(001) LiCoAs surface (P4/nmm), 18.2-Å-thick slab
functional: DFT (PBEsol)
surface energy: 0.43 J m-2

ordered BiSbSe0.5S1.5Te, neutral Te vacancy (next to 2 Bi and 4 Sb) in a sheet, 20 atoms/cell
functional: DFT (PBE)
z_max − z_min of the atomic positions: 7.199 Å
mean outward relaxation of the nearest neighbours around the defect: -0.121 Å
maximum host-atom displacement: 0.323 Å

KSnP (P63mc), neutral P vacancy, 24-atom cell
functional: DFT (PBEsol)
remark: doubtful
calculated largest Eg near the Fermi energy: 0.694 eV

Ba3In2O6 (I4/mmm), (101) surface, 4.1 Å film
functional: DFT (PBEsol)
calculated VBM–CBM gap: 1.30 eV
expt.: bulk Ba3In2O6 (tetragonal, I4/mmm): band gap 2.8 eV (powder)

wurtzite indium(III) phosphide
functional: HSE06 hybrid DFT
calculated direct gap Eg,dir: 1.568 eV
expt.: InP (P63mc): band gap 1.42 eV (nanostructure, 300 K, photoluminescence)

ordered Ge1.5Si1.5N4 (Pm), neutral Si vacancy (site 3 of 3), 28 atoms/cell
functional: r2SCAN meta-GGA
mean outward relaxation of the nearest neighbours around the defect: 0.175 Å
maximum host-atom displacement: 0.293 Å

Cd5BeS3Se3 (P3m1), P substitutional on S (site 1 of 3), substituted fraction x = 1/12
functional: DFT (PBEsol)
substitution energy: 2.16 eV

PbGeCSi (P3m1)
functional: MACE-MPA-0 (machine-learned potential)
remark: without LO-TO splitting
highest phonon wavenumber at q = 0 (without LO–TO splitting): 567 cm-1

Al2Cu (P-3m1), neutral C interstitial, Cu-rich limit, 27-atom supercell
functional: LAK
remark: doubtful: it includes the strain energy of another functional's geometry
E_form: 1.88 eV

(010) TiMo surface (Cmmm), 9.3-Å-thick slab
functional: DFT (PBE)
WF: 4.60 eV

BiInSe3 (P21/m)
functional: PBE+D3
enthalpy of formation: -0.46 eV/atom

B2 nickel monoaluminide (Pm-3m), Zn substitutional on Al, substituted fraction x = 1/16
functional: DFT (PBEsol)
DOS near EF (about ±0.4 eV): 0.440 states/eV per atom

TiGeSi (F222)
functional: PET-MAD-S 1.6 (machine-learned potential)
mean atomic volume: 14.8 Å3/atom

manganese antimonide, (11-20) surface slab, t ≈ 8 Å, outermost Mn atoms replaced with Ni
functional: DFT (PBEsol)
mean NN distance: 2.533 Å
z_max − z_min of the atomic positions: 5.953 Å
nearest-neighbor distance between a substituted site and the rest of the film: 2.476 Å

SnGeSi4 (Imm2)
functional: PET-OMAD-S (machine-learned potential)
remark: without LO-TO splitting
highest phonon wavenumber at q = 0 (without LO–TO splitting): 457 cm-1

(11-20) ordered Cd0.5Zn0.5Se surface (R3m), 8.4-Å-thick slab
functional: DFT-LDA
remark: doubtful: it includes the strain energy of another functional's geometry
surface energy: 0.41 J m-2

ordered GeS0.25Se0.75 (Pm)
functional: rev-vdW-DF2
bulk modulus B: 30 GPa

(100) Co6Pd surface (C2/m), 11.8-Å-thick slab
functional: DFT (PBEsol)
net spin moment: 1.55 μB/atom

In (Cmce), (001) surface, 5.1 Å film
functional: DFT (PBEsol)
surface energy: 0.52 J m-2
expt.: In (I4/mmm): mean surface energy 0.6 J/m²

ZrSSe (Imma), (110) surface, 10.7 Å film
functional: r2SCAN meta-GGA
EA: 5.15 eV

In4Al2As3Sb3 (Cm)
functional: PBE+D3(BJ)
remark: doubtful: it includes the strain energy of another functional's geometry
enthalpy of formation: -0.11 eV/atom

ordered Hf0.5Zr0.5C (R-3m)
functional: r2SCAN meta-GGA
DOS near EF (about ±0.2 eV): 0.128 states/eV per atom

Si4CGe3 (Amm2), As substitutional on Ge (site 2 of 2), substituted fraction x = 1/12
functional: TPSS
DOS near EF (about ±0.4 eV): 0.129 states/eV per atom

anatase-type iridium dioxide, neutral H interstitial, 30 atoms/cell
functional: DFT (PBEsol)
DOS near EF (about ±0.4 eV): 0.480 states/eV per atom